First-principles data

Compound; Space group; System; Functional; Remark; Result; lab value
Ca2CdTe3; Immm; constrained to the Ca2MgTe3 lattice; DFT-r2SCAN; -; "directionally averaged hole effective mass (harmonic mean) 0.387 m_0; Voigt–Reuss–Hill shear modulus 24.51 GPa; Young's modulus E in the Hill approximation 62.86 GPa; Hill-averaged Poisson ratio 0.282; polycrystalline P-wave velocity 3.938 km/s"; -
Zn2Hg3SeTe4; Immm; -; DFT-r2SCAN; -; "density ρ 8.597 g/cm³; average distance from each atom to its closest neighbor 2.876 Å; cell parameter a 4.113 Å; lattice parameter b 5.845 Å; c 21.24 Å; mean bond length between the Zn site and its 6 nearest neighbours 2.871 Å"; -
S; Cmcm; pressurized to 3 GPa; r²SCAN+D3(BJ); -; cell volume per atom 20.9 Å³ per atom; S (Fddd) at ambient pressure: volume = 25.52 Å³/atom (diffraction)
Ca2AlNbO6; Fm-3m; -; SevenNet-l3i5 (machine-learned potential); without LO-TO splitting; ω_max(Γ) 864 1/cm; -
Fe2Al; P-3m1; -; DFT-PBEsol; -; cell volume per atom 11.8 Å³ per atom; -
HfTaTeSSe2; C2/m; -1.6% biaxial strain in the (010) plane; DFT (LDA); -; density of electronic states g(E) within roughly 0.4 eV on either side of the Fermi level 0.410 states/eV per atom; -
delafossite CuScO2; R-3m; -; DFT-PBEsol; -; enthalpy of formation -2.42 eV atom⁻¹; -
VMnAl2; P4/mmm; +3% biaxial strain in the (001) plane; DFT-PBEsol; -; "cell parameter a 2.772 Å; c 7.030 Å; density ρ 4.914 g/cm³; average distance from each atom to its closest neighbor 2.596 Å; shortest Mn nearest-neighbour distance 2.558 Å; longest Mn–neighbour distance in the first coordination sphere 2.772 Å"; -
Bi2Te3; C2/m; -; N12-SX; -; computed minimum vertical band gap 1.092 eV; Bi2Te3 (R-3m): smallest direct gap = 0.18 eV
Sc2Hf2O7; Fd-3m; -; SevenNet-l3i5 (machine-learned potential); -; cell volume per atom 12.2 Å³ per atom; -
Au3NbSe3Te; R3m; -; DFT-r2SCAN; -; cell volume per atom 28.5 Å³ per atom; -
SnWS4; R3m; -; rVV10; -; "density ρ 5.699 g/cm³; average distance from each atom to its closest neighbor 2.523 Å; cell parameter a 3.450 Å; c 36.52 Å; mean bond length between the W site and its 6 nearest neighbours 2.500 Å"; -
Cr2FeGaN; P4/mmm; biaxial ε∥ = -1.2%, (001) plane; DFT-r2SCAN; -; computed band gap 0.00 eV; -
Ba3HfMn2O9; P-3m1; -; TASK; -; net spin moment 0.00 Bohr magnetons per atom; -
LiAlC; P6_3/mmc; -; HSE06@PBE; -; computed band gap 2.67 eV; -
CBr4; I-42m; -; rVV10; -; cell volume per atom 28.8 Å³ per atom; CBr4 (C2/c): volume = 31.88 Å³/atom (diffraction)
InGaAlN3; I4mm; -; PET-MAD-S 1.6 (machine-learned potential); -; cell volume per atom 10.9 Å³ per atom; -
D019 WCo3; P6_3/mmc; -; PET-OMat-S (machine-learned potential); -; enthalpy of formation -0.10 eV atom⁻¹; -
Hf3ZrO8; Cmmm; -; DFT-r2SCAN; -; enthalpy of formation -3.71 eV atom⁻¹; -
Mo4HfSiN2; P-6m2; -; DFT-HSE06; -; lowest q = 0 optical phonon frequency ν_opt (minus sign if imaginary) 24.30 1/cm; -
TiFeCoIn; F-43m; -; DFT-r2SCAN; -; lowest q = 0 optical phonon frequency ν_opt (minus sign if imaginary) 232.1 1/cm; -
Cd4Hf3SnO12; P-1; -; N12-SX; -; "onset of the high-absorption region (α ≥ 10/μm) 5.071 eV; R at 589 nm 11.77 %; n(589 nm) 2.045; imaginary refractive index (589 nm) 0.000; n(193 nm) 2.508; imaginary refractive index (193 nm) 0.435"; -
thortveitite (Sc2Si2O7); -; -; DFT-HSE06; -; computed minimum vertical band gap 6.620 eV; -
LaCo2Ga; P6_3/mmc; constrained to the LaPd2Ga lattice; DFT-r2SCAN; -; net spin moment 0.70 Bohr magnetons per atom; -
V5In; Cmmm; -; DFT-HSE06; -; "density of electronic states g(E) within roughly 0.2 eV on either side of the Fermi level 0.503 states/eV per atom; Voigt–Reuss–Hill shear modulus 87.44 GPa; Young's modulus E in the Hill approximation 225.2 GPa; Hill-averaged Poisson ratio 0.288; polycrystalline P-wave velocity 6.406 km/s; transverse acoustic velocity vT in polycrystalline form 3.497 km/s"; -
PbZrSe3; Pm-3m; -; DFT-HSE06; -; computed band gap 0.61 eV; -
In4Hf2GeO12; P1; -; DFT (LDA); -; computed band gap 2.23 eV; -
LaFe2Zn2C; P4/mmm; constrained to the LaRu2Zn2C lattice; r²SCAN+rVV10; -; "density of electronic states g(E) within roughly 0.2 eV on either side of the Fermi level 0.660 states/eV per atom; spin polarisation of the electronic states near the Fermi level -24.10 %; largest atomic spin magnetic moment 2.633 μ_B"; -
KNa2VO4; I-42m; -; DFT-HSE06; -; cell volume per atom 15.3 Å³ per atom; -
Sr2AuAsO6; C2/m; -; DFT-PBEsol; -; cell volume per atom 13.2 Å³ per atom; -
YScZnIn; P4/nmm; -; DFT-HSE06; -; computed band gap 0.00 eV; -
C20H8S2; P2_1/c; pressurized to 3 GPa; r²SCAN+D3(BJ); -; cell volume per atom 9.2 Å³ per atom; C20H8S2 (P21/c) at ambient pressure: volume = 10.75 Å³/atom (173 K, diffraction)